compound, space group, functional, remark, G_VRH [GPa], Young's modulus E in the Hill approximation [GPa], elastic stiffness constant C11 [GPa], elastic stiffness constant C12 [GPa], elastic stiffness constant C13 [GPa], elastic stiffness constant C33 [GPa], experimental value
w-aluminum nitride, -, MACE-MPA-0 (machine-learned potential), -, 107.5, 267.7, 360.7, 133.0, 90.20, 262.4, "shear modulus 130 GPa (polycrystal, ultrasonic), Young's modulus 345 GPa (bulk value), C11 410 GPa (wurtzite, 300 K), C12 148.4 GPa (wurtzite), C13 98.9 GPa (single crystal, 300 K), C33 395 GPa (hexagonal, single crystal, 298 K)"
Zr2SiN3, P-3m1, GGA-PBEsol, -, 126.9, 324.2, 369.4, 152.9, 180.9, 434.0, -
RbCdSb, P4/nmm, GGA-PBEsol, -, 12.17, 30.99, 48.48, 11.78, 13.92, 31.78, -
BiNa6Sb, P-6m2, GGA-PBE, doubtful, 10.64, 26.49, 36.42, 14.86, 3.32, 40.38, -